First-principles data

| formula | space group | case | measured | functional | remark | result |
|---|---|---|---|---|---|---|
| MgCd7SeTe7 | Pmm2 | - | - | PBEsol | - | reciprocal of the direction-averaged inverse hole effective mass 0.175 m₀ |
| Y3ScO6 | R-3 | biaxially strained by +0.75% in the (10-10) plane | - | PBEsol | - | average electron effective mass 0.55 m₀ |
| Au2Cu3 | I4/mmm | - | - | EAM (force field) | without LO-TO splitting | ω_max(Γ) 199 1/cm |
| UAu2Si2 | P4/nmm | - | UAu2Si2 (I4/mmm): ordered moment = 0.9 μB (for U, give or take 0.1, in an up-up-down pattern of equal moments, at 2 K, by neutron diffraction and magnetisation, on a single crystal) | PBEsol | not the ground state | near-Fermi-level density of states (DOS, window half-width ≈ 0.2 eV) 1.685 states/eV per atom; spin polarization near EF 81.48 %; highest spin moment of any atom 2.328 Bohr magnetons |